Formula	Symmetry	System	lab value	Theory	Result
BaAg2Se2	P-3m1	-	-	HSE06 hybrid DFT	calculated minimum direct band gap 1.575 eV
Ba3Mg3SbAs2H3	R3	-	-	HSEsol	calculated minimum direct band gap 2.683 eV
BVO4	I41/amd	on the lattice of BTaO4	-	DD-RSH-CAM	calculated minimum direct band gap 2.409 eV
MgCd2ZnSe4	P3m1	-	-	DFT (PBEsol)	calculated minimum direct band gap 0.837 eV
TlBiS2	R3m	on the lattice of TlBiSe2	unstrained TlBiS2 (R-3m): band gap = 0.4 eV	HISS	calculated minimum direct band gap 1.748 eV
Al2BP3	I-4m2	-	-	WC	calculated minimum direct band gap 0.913 eV
Zn2AsBr	P-4m2	on the lattice of Zn2PBr	-	HSE06 hybrid DFT	calculated minimum direct band gap 2.155 eV
NbN	I41md	-2.4% biaxial strain in the (001) plane	-	HSE06 hybrid DFT	calculated minimum direct band gap 1.261 eV
CsSnFBr2	P21/m	-	-	r2SCAN+SOC	calculated minimum direct band gap 3.144 eV
CsInCl3	Fm-3m	-	CsInCl3 (charge-ordered distorted double perovskite, I4/m): optical gap = 2.9 eV (300 K, optical absorbance in diamond anvil cell)	PBEsol+D3(BJ)	calculated minimum direct band gap 1.829 eV
Rb2Sc2F4Br3Cl	I4mm	-	-	TASK	calculated minimum direct band gap 4.790 eV
Th4N4BrCl3	I4mm	-	-	HSE06 hybrid DFT	calculated minimum direct band gap 3.965 eV
2H-SiGe	-	-	-	WC	calculated minimum direct band gap 0.385 eV
BaSrAs2	P-6m2	on the lattice of BaCaAs2	-	r2SCAN meta-GGA	calculated minimum direct band gap 0.749 eV
In4AlPSb4	I-4m2	-	-	HSE06 hybrid DFT	calculated minimum direct band gap 0.600 eV; directionally averaged hole effective mass (harmonic mean) 0.096 m_0
InGaI6	C2	-	-	RS-DDH+SOC	calculated minimum direct band gap 2.344 eV